Q: What does r²SCAN give for half-Heusler LiGaSn?
A: The E_form is -0.31 eV atom⁻¹.

Q: What does G₀W₀@r²SCAN give for Y(BH4)Br2 (space group I222)?
A: The calculated difference between the direct and fundamental G0W0 band gaps without excitonic effects is 0.22 eV.

Task: estimate the HSE result for Rb2HgPdF6 (space group Fm-3m).
Answer: calculated bandgap energy 2.43 eV

Q: What does r²SCAN give for Mn2Co3CuAl2 (space group Pn-3m)?
A: The net magnetic moment μ is 1.24 Bohr magnetons per atom.

Task: estimate the r²SCAN+rVV10 result for As (space group Cmce).
Answer: net magnetic moment μ 0.00 Bohr magnetons per atom

Task: estimate the r²SCAN result for Hf2TcOs (space group Fm-3m).
Answer: D_calc 15.74 g/cm³, energy above the lowest-energy combination of other phases -16 meV/atom, atomization energy per atom 7.48 eV atom⁻¹ and electronic density of states at the Fermi level N(E_F) 0.67 per eV per atom

Task: estimate the r²SCAN+U result for MgAlCrO4 spinel (space group Imma).
Answer: largest atomic magnetic moment 2.44 μ_B, magnetization 0.00 T and energy of the lowest non-ferromagnetic order relative to the ferromagnetic state -15.6 meV per magnetic atom

Q: What does r²SCAN+rVV10 give for ordered SrI0.5Cl1.5 (space group R3m)?
A: The D_calc is 3.50 g/cm³, the energy above the lowest-energy combination of other phases is 50 meV/atom and the atomization energy per atom is 4.20 eV atom⁻¹.

Task: estimate the r²SCAN result for LiBS2 (space group Fmmm).
Answer: cell volume per atom 22.1 Å³/atom

In experiments on TiN (Fm-3m), the volume is 9.51 Å³/atom (diffraction) and the formation enthalpy is -336.6 kJ/mol (NaCl type).
Q: What does GGA-PBE give for δ-TiN (compare: elements)?
A: The volume per atom (PBE) is 9.57 Å³/atom and the GGA-PBE formation energy E_form is -1.714 eV atom⁻¹.

Task: estimate the GGA-PBE result for Li4OsN4 (space group P4_2/nmc).
Answer: cell volume per atom 12.5 Å³/atom

Task: estimate the r²SCAN result for Mn5Ge3N8 (space group P-4).
Answer: net magnetic moment μ 0.19 Bohr magnetons per atom